Calculated properties

| Crystal | Symmetry | System | Functional | Remark | Result | lab value |
|---|---|---|---|---|---|---|
| Hg3S2Se | I-4m2 | - | r2SCAN meta-GGA | - | energy relative to the P-4m2 ordering with 22% unlike pairs 0.707 meV per atom | - |
| rhombohedral CuAsSeTe | R-3m | - | r²SCAN+D3(BJ) | - | calculated band gap E_g 0.30 eV | - |
| BeHgGe2As4 | Aem2 | - | HSE06 hybrid DFT | - | calculated band gap E_g 0.57 eV | - |
| trigonal intermetallic Pt2Cu7 | P-31m | - | GGA-PBEsol | without LO-TO splitting | top zone-centre optical mode 247 cm-1 | - |
| Y2NiIn | P21/m | - | r2SCAN meta-GGA | - | average DOS within approximately ±0.2 eV of the Fermi level 0.520 states/eV per atom | - |
| orthorhombic Ti3VSiC2 | Cmcm | at the lattice parameters of HfTi3SiC2 | r²SCAN+SOC | - | average DOS within approximately ±0.4 eV of the Fermi level 0.468 states/eV per atom | - |
| trigonal InBiSSe2 | P3m1 | - | MN15-L | - | average electron effective mass 0.31 m₀ | - |
| monoclinic Ti2ZrMoS8 (titanium zirconium molybdenum sulfide) | P2/m | -2.25% uniaxial strain parallel to [100] | r²SCAN+rVV10 | - | average DOS within approximately ±0.4 eV of the Fermi level 0.301 states/eV per atom; spin polarization P close to the Fermi level 30.69 %; largest on-site spin moment 1.299 μB | - |
| tetragonal Tl2NiCl5 (thallium nickel chloride) | I4mm | - | GGA-PBEsol | - | total magnetic moment per atom 0.12 μ_B/atom | - |
| delafossite LaCuO2 | R-3m | -1.5% biaxial strain in the (11-20) plane | r²SCAN0 | - | calculated band gap E_g 4.70 eV | - |
| tetragonal intermetallic LaCu2Ga2 | P4/nmm | - | GGA-PBEsol | - | average DOS within approximately ±0.2 eV of the Fermi level 0.642 states/eV per atom | - |
| Ge3Si3N8 | R3 | +1.5% biaxial strain in the (0001) plane, other dimensions held | GW (G0W0 from r²SCAN) | - | calculated band gap E_g 4.52 eV | - |
| HfRhCoGa | F-43m | +1.2% shear strain between [110] and [001] | r2SCAN meta-GGA | - | average DOS within approximately ±0.2 eV of the Fermi level 0.280 states/eV per atom; mean Fermi speed 5.000 10⁵ m/s; spin polarization P close to the Fermi level 90.12 %; largest on-site spin moment 1.185 μB | - |
| LiSe | P63/mmc | - | GGA-PBEsol | - | theoretical density 3.809 g/cm3; average nearest-neighbour interatomic distance 2.577 Å; a-axis length 4.155 Å; lattice constant c 10.02 Å; Se-site bond distance averaged over the first neighbor shell 2.448 Å | - |
| trigonal SrBi2O6 (strontium bismuth oxide) | P-31m | - | r2SCAN meta-GGA | - | formation energy per atom -1.52 eV per atom | - |
| cubic intermetallic VAl4 | Im-3m | - | r2SCAN meta-GGA | - | total magnetic moment per atom 0.20 μ_B/atom | - |
| trigonal ReW3Se7Te | P3m1 | - | rVV10 | - | lowest optical phonon frequency at Γ (imaginary shown as negative) 13.50 cm-1 | - |
| tetragonal lead molybdate (PbMoO4) | I4_1/a | at a pressure of 16 GPa | HSE06 hybrid DFT | - | a-axis length 5.253 Å; lattice constant c 11.21 Å; theoretical density 7.881 g/cm3; average nearest-neighbour interatomic distance 1.873 Å; average distance from the Pb site to its 8 nearest neighbors 2.477 Å | PbMoO4 (tetragonal, I41/a) at ambient pressure: density = 6.9 g/cm³ (single crystal, 293 K); PbMoO4 (wulfenite, I41/a) at ambient pressure: a = 5.435, c = 12.11 Å |
| 3C-aluminum nitride | - | - | HSE06 hybrid DFT | - | calculated minimum direct band gap 5.596 eV | AlN (F-43m): smallest direct gap = 5.93 eV (film, spectroscopic ellipsometry) |
| trigonal intermetallic Ni2Cu4Al9 | P-3m1 | - | GGA-PBEsol | - | volume per atom 14.2 Å³/atom | - |
| trigonal VPt2SSe5 | P3m1 | - | PBEsol+DMFT | - | maximum long-time d-shell magnetic moment in the paramagnetic phase 1.640 μB; largest equal-time local magnetic moment of any d shell 2.243 μB; mass enhancement factor 2.682 | - |
| NaAlS2 | I-42d | on the lattice of AgAlS2 | HSE06 hybrid DFT | - | calculated minimum direct band gap 5.185 eV | - |
| rhombohedral GeSi2C2 | R3m | at the lattice parameters of SnSi2C2 | rev-vdW-DF2 | - | calculated band gap E_g 0.00 eV | - |
| trigonal intermetallic Ga2Au2Sn | P3m1 | - | r2SCAN meta-GGA | - | volume per atom 21.3 Å³/atom | - |